DFT results

We ran PBE+D3(BJ) on a 2D form of Bi2 Mn1 Te4 (parallel-stacked bilayer with Te directly above non-interfacial Te) and found that its maximum site-projected spin moment is 4.061 Bohr magnetons and its interlayer binding energy E$_b$ of the two sheets is 0.445 J/m^2.
When bcc iron in Im$\bar{3}$m is calculated with MS2, the mean atomic volume is 11.0 Å^3/atom. In experiments on it, the volume is 11.70 Å³/atom (8 K, diffraction).
When YMnCo in Imma is calculated with PBEsol, the net spin moment is 0.82 μB/atom.
We ran PBE on Ba1 Ca1 Cl1 N1 in R3m and found that its calculated band gap is 1.79 eV.